| compound | symmetry | case | theory | remark | net magnetic moment [μB per atom] | experiment |
|---|---|---|---|---|---|---|
| calcite-type VBO3 | R-3c | - | PBE | - | 0.40 | saturation moment per atom = 0.362 μB (single crystal, static magnetisation) |
| FeO | P42/mmc | (101) surface, 7.3 Å film | revPBE | not the ground state | 1.47 | - |
| RuCoSi2 | P21 | - | PBEsol | - | 0.19 | - |
| Fe3 Ni2 (100) surface | C2/m, #12 | 17.4 Å film | PBEsol | - | 1.87 | - |
| Cd1 Sm1 (110) surface | Pm-3m, #221 | 5.5 Å film | r²SCAN | - | 3.18 | - |
| Se4 Sn1 V1 | P2/m, #10 | - | PBE+D3(BJ) | - | 0.13 | - |
| Co1 Ni2 S2 Sn2 | C2/m, #12 | - | r²SCAN | - | 0.22 | - |
| Al5 Mn2 (100) surface | P4/mbm, #127 | 13.2 Å film | LDA | - | 0.68 | - |
| Co1 Fe1 (11-20) surface | R-3m, #166 | 7.5 Å film | PBEsol | - | 2.18 | - |
| B2 Co1 Fe2 Ni1 | Fmm2, #42 | - | LDA | doubtful | 0.47 | - |
| MgNi2O4 | I41/a | - | r²SCAN | - | 0.29 | - |
| B4 Fe2 Mo1 (001) surface | Immm, #71 | 18.8 Å film | r²SCAN | - | 0.38 | - |